GeSiO4 (space group I-4)
functional: DFT-PBE
computed band gap: 4.61 eV

ordered BaHg<sub>0.5</sub>Zn<sub>0.5</sub>O<sub>2</sub> (space group P4/mmm, tetragonal), -2% biaxial strain parallel to (001)
functional: DFT-PBE
lowest optical phonon at the zone centre (negative if imaginary): 54.29 cm⁻¹

perovskite YGaO<sub>3</sub>
functional: HSE03
computed smallest direct gap: 5.487 eV

B1 ZnS
functional: DFT-PBE
density: 4.891 g/cm³
mean distance to the nearest neighbour: 2.548 Å
lattice constant a: 5.096 Å
shortest distance from Zn to another atom: 2.548 Å
experimental value: ZnS (wurtzite, P63mc): density = 4.102 g/cm³

CuSbSe2 (space group P3m1)
functional: DFT-PBEsol
formation energy: 0.01 eV per atom
experimental value: CuSbSe2 (Pnma): formation enthalpy = -98.49 kJ/mol, or -0.2552 eV/atom (powder, 298 K, EMF)

vanadium oxide (V<sub>2</sub>O<sub>5</sub>) (space group Pmm2, orthorhombic), lattice parameters set to Ta<sub>2</sub>O<sub>5</sub> values
functional: DFT-PBE
density of states within about 0.4 eV of the Fermi level: 0.250 states/eV per atom
largest spin moment on one atom: 0.116 μB

BaLi2S2 (space group P-3m1)
functional: DFT-PBEsol
hole mass (harmonic mean over directions): 0.658 m_e

barium copper lead oxide (BaCuPbO<sub>4</sub>) (space group I4mm, tetragonal)
functional: DFT-r2SCAN
density of states within about 0.2 eV of the Fermi level: 0.354 states/eV per atom

Pt<sub>4</sub>Ni<sub>4</sub>Ge<sub>3</sub>Ti<sub>5</sub> (space group Pm, monoclinic)
functional: MACE-MPA-0 (machine-learned potential)
volume: 14.6 Å³ per atom

titanium tin sulfide (TiSn<sub>2</sub>S<sub>6</sub>) (space group P-3m1, trigonal), +0.8% biaxial strain parallel to (0001)
functional: PBE+D3(BJ)
lattice constant a: 3.607 Å
lattice constant c: 17.07 Å
density: 4.125 g/cm³
mean distance to the nearest neighbour: 2.533 Å
shortest distance from Sn to its first shell of neighbours: 2.565 Å
longest distance from Sn to its first shell of neighbours: 2.566 Å

black orthorhombic CsPbI<sub>3</sub>
functional: DFT-PBE
density: 4.929 g/cm³
mean distance to the nearest neighbour: 3.367 Å
lattice constant a: 10.90 Å
lattice constant b: 4.893 Å
lattice constant c: 18.20 Å
mean distance from the I site to its first shell of neighbours: 3.289 Å
experimental value: a = 10.455, b = 4.801, c = 17.773 Å (powder X-ray diffraction, on the paper's own axes)

ZnAl intermetallic (space group R-3m, rhombohedral), +3% biaxial strain parallel to (0001)
functional: PBE+D3
density of states within about 0.2 eV of the Fermi level: 0.303 states/eV per atom
mean Fermi velocity: 14.38 10⁵ m/s
energy relative to the unstrained cell: 10.75 meV/atom
mean in-plane stress, positive in tension: 3.246 GPa

Mo (space group Im-3m), at 9 GPa
functional: DFT-PBEsol
density of states within about 0.2 eV of the Fermi level: 0.613 states/eV per atom
mean Fermi velocity: 8.282 10⁵ m/s
melting point: 3080 K
experimental value: Mo (bcc, Im-3m) at ambient pressure: melting point = 2896 K

tungsten selenide (WSe<sub>3</sub>) (space group P4/ncc, tetragonal)
functional: DFT-r2SCAN
hole mass (harmonic mean over directions): 0.815 m_e

copper cadmium tin oxide (Cu<sub>2</sub>CdSnO<sub>4</sub>) (space group P-3m1, trigonal), sheared by +3.6% between the [1-100] and [11-20] axes
functional: DFT-PBEsol
spin polarisation near the Fermi level: -36.89 %
largest spin moment on one atom: 0.178 μB
energy relative to the unstrained cell: 2.036 meV/atom
shear stress: 1.226 GPa

InGaNAs (space group R3m, rhombohedral)
functional: PET-OMat-S (machine-learned potential)
shear modulus (Hill average): 15.17 GPa
Young's modulus (Hill average): 42.27 GPa
elastic constant C11: 70.52 GPa
elastic constant C12: 52.33 GPa
elastic constant C13: 61.59 GPa
elastic constant C33: 144.2 GPa